Calculated properties

formula & symmetry & system & theory & remark & result & expt. \\
\hline
ordered InP$_{0.8}$As$_{0.2}$ & R3m & substitutional S on the P site (site 1 of 4), 25% S-doped & LAK & - & computed maximum gap around the Fermi energy 0.332 eV; computed electronic gap between occupied and empty levels 0.000 eV & - \\
BaSrTiSnO$_{6}$ & Pmm2 & neutral native Ti interstitial, 30-site supercell & HSE & - & computed maximum gap around the Fermi energy 3.589 eV; computed electronic gap between occupied and empty levels 0.755 eV & - \\
HfSnO$_{4}$ & Cm & neutral Sn monovacancy (site 2 of 2), 36-site supercell & GGA-PBEsol & - & computed maximum gap around the Fermi energy 1.582 eV & - \\
ordered Li$_{0.8}$Na$_{0.2}$F & I4/mmm & substitutional Zn on the Li site (site 1 of 2), site fraction 1/20 & r²SCAN & - & computed maximum gap around the Fermi energy 5.546 eV; computed electronic gap between occupied and empty levels 0.834 eV & - \\
Al4SeS3 & P3m1 & neutral S vacancy (site 1 of 3), 32-atom cell & PBE+D3(BJ) & - & computed maximum gap around the Fermi energy 0.839 eV; computed electronic gap between occupied and empty levels 0.839 eV & - \\
NaLaTi2O6 & I-42m & Ca substituting for Na, 1 in 4 & r²SCAN & doubtful: the moment doesn't fit the electron count, so bands are partly filled on this k-mesh & computed maximum gap around the Fermi energy 2.599 eV; computed electronic gap between occupied and empty levels 0.000 eV & - \\
stishovite (SiO2) & P42/mnm & neutral O vacancy, 24-atom cell & GGA-PBEsol & - & computed maximum gap around the Fermi energy 3.594 eV; computed electronic gap between occupied and empty levels 3.594 eV & undoped SiO2 (P42/mnm): optical gap = 8.75 eV (single crystal, 290 K, optical absorption threshold) \\
WSSe & P3m1 & - & GGA-PBE & - & computed maximum gap around the Fermi energy 0.477 eV; computed electronic gap between occupied and empty levels 0.477 eV & WSSe (P3m1): optical gap = 1.84 eV (film, 1 layer, photoluminescence band centre) \\
Li$_{2}$AgNbS$_{4}$ & P$\bar{4}$2m & substitutional Br on the S site, 6.25% Br-doped & HSE06@PBE & - & computed maximum gap around the Fermi energy 1.987 eV; computed electronic gap between occupied and empty levels 1.288 eV; total magnetization of the cell 1 μB; largest single-site spin moment (m$_{max}$) 0.423 μB & - \\
Zn2InGa3O8 & R-3m & neutral O vacancy (next to 3 Ga and 1 Zn), 28-atom cell & GGA-PBE & - & computed maximum gap around the Fermi energy 0.306 eV; computed electronic gap between occupied and empty levels 0.277 eV & - \\
BiSb$_{3}$SeTe$_{5}$ & - & neutral Te monovacancy (site 2 of 5) in a sheet, 20-site supercell & GGA-PBE & - & computed maximum gap around the Fermi energy 0.322 eV; computed electronic gap between occupied and empty levels 0.322 eV & - \\
ordered Mg$_{0.5}$Zn$_{0.5}$Al$_{2}$O$_{4}$ & I$\bar{4}$m2 & substitutional In on the Al site, site fraction 1/8 & GGA-PBE & - & computed maximum gap around the Fermi energy 3.680 eV; computed electronic gap between occupied and empty levels 3.680 eV & - \\